{"formula": "RhPrSi", "sg": "No. 129", "case": "using the PrCoSi cell parameters", "xc": "PBEsol+SOC", "calculated E_gap [eV]": 0.00}
{"formula": "Ge2H12Al2N2", "sg": "No. 14", "xc": "LDA", "calculated E_gap [eV]": 3.27}
{"formula": "Ag8In3Sn", "sg": "R3m", "case": "+2% uniaxial strain along [0001]", "xc": "r2SCAN+SOC", "calculated E_gap [eV]": 0.00}
{"formula": "TaLu6O12", "sg": "No. 148", "xc": "vdW-DF-C09", "calculated E_gap [eV]": 0.00}
{"formula": "Al4In3As6Sb", "sg": "No. 44", "xc": "HSE06", "calculated E_gap [eV]": 1.11}
{"formula": "BiAg3Rb2CsSb", "sg": "No. 160", "xc": "r2SCAN", "calculated E_gap [eV]": 1.40}
{"formula": "PdSnF6", "sg": "R-3m", "xc": "vdW-DF-C09", "calculated E_gap [eV]": 0.66}
{"formula": "InAuGeSe2S2", "sg": "No. 5", "xc": "HSE06", "calculated E_gap [eV]": 1.79}
{"formula": "AuCo2Lu2YMg3", "sg": "No. 38", "case": "using the Mg3YLu2Ir2Au cell parameters", "xc": "LDA", "calculated E_gap [eV]": 0.00}
{"formula": "CTe2", "sg": "No. 60", "xc": "HSE06+D3", "calculated E_gap [eV]": 1.58}
{"formula": "Al2GaIn3N6", "sg": "No. 1", "xc": "PBEsol", "calculated E_gap [eV]": 0.81}
{"formula": "Na3AsS4", "sg": "I-42m", "xc": "TASK", "calculated E_gap [eV]": 3.31}
{"formula": "Mg2AlBiO6", "sg": "R3", "case": "+0.8% biaxial strain in the (0001) plane", "xc": "HSEsol", "calculated E_gap [eV]": 3.10}
{"formula": "TaSn3Se8", "sg": "P2/m", "xc": "v2-sregTM", "calculated E_gap [eV]": 0.00}
{"formula": "B6PN3Sb2", "sg": "No. 156", "xc": "HSE06", "calculated E_gap [eV]": 0.00}
{"formula": "Au2GeTe3", "sg": "No. 44", "xc": "LDA", "calculated E_gap [eV]": 0.00}
{"formula": "Sr2Al2O5", "sg": "Immm", "xc": "GW (G0W0 from PBEsol)", "calculated E_gap [eV]": 4.34}
{"formula": "Ga2Te5", "sg": "No. 36", "case": "uniaxial [100] strain of +0.8%", "lab value": "Ga2Te5 (I4/m): smallest direct gap = 1.36 eV (film, optical absorption corrected for scattering)", "xc": "r2SCANh", "calculated E_gap [eV]": 1.35}
{"formula": "Al6C3N2", "sg": "No. 166", "case": "at 3 GPa", "xc": "HSE06", "calculated E_gap [eV]": 0.28}
{"formula": "Ir7Ni3", "sg": "C2/m", "xc": "BEEF-vdW", "calculated E_gap [eV]": 0.00}
{"formula": "SnCdZn2O4", "sg": "No. 44", "xc": "r2SCANh", "calculated E_gap [eV]": 1.78}
{"formula": "delafossite InCuO2", "sg": "No. 166", "xc": "vdW-DF-cx", "calculated E_gap [eV]": 0.45}
{"formula": "PbCu8Ca4GeAs6", "sg": "No. 121", "xc": "HSE03", "calculated E_gap [eV]": 0.00}
{"formula": "InFeRuNb", "sg": "No. 216", "case": "-1.5% (001) biaxial strain", "xc": "BEEF-vdW", "calculated E_gap [eV]": 0.00}
{"formula": "Ga4InP2As3", "sg": "No. 44", "case": "uniaxial [010] strain of -1%", "xc": "SG4", "calculated E_gap [eV]": 0.50}
{"formula": "RuSrO3", "sg": "No. 140", "lab value": "RuSrO3 (Pnma): band gap = 0 eV (a metal, no gap)", "xc": "LDA+SOC", "calculated E_gap [eV]": 0.00}
{"formula": "C4H7BrINS2", "sg": "No. 9", "case": "uniaxial [100] strain of -3%", "xc": "HSE06+D3", "calculated E_gap [eV]": 3.66}
{"formula": "PtNiSr2O6", "sg": "No. 164", "case": "using the Ba2NiPtO6 cell parameters", "xc": "HSE06", "calculated E_gap [eV]": 2.54}
{"formula": "ordered Mg0.25Cd0.75Se", "sg": "No. 11", "xc": "HSE06", "calculated E_gap [eV]": 0.71}
{"formula": "PbMn3Ge2", "sg": "No. 191", "xc": "PBEsol+DMFT", "calculated E_gap [eV]": 0.00}
{"formula": "TiCl2", "sg": "No. 42", "xc": "DD-RSH-CAM", "calculated E_gap [eV]": 1.25}
{"formula": "MgLi2SiS4", "sg": "No. 82", "case": "+1% (001) biaxial strain", "xc": "HSE06", "calculated E_gap [eV]": 4.51}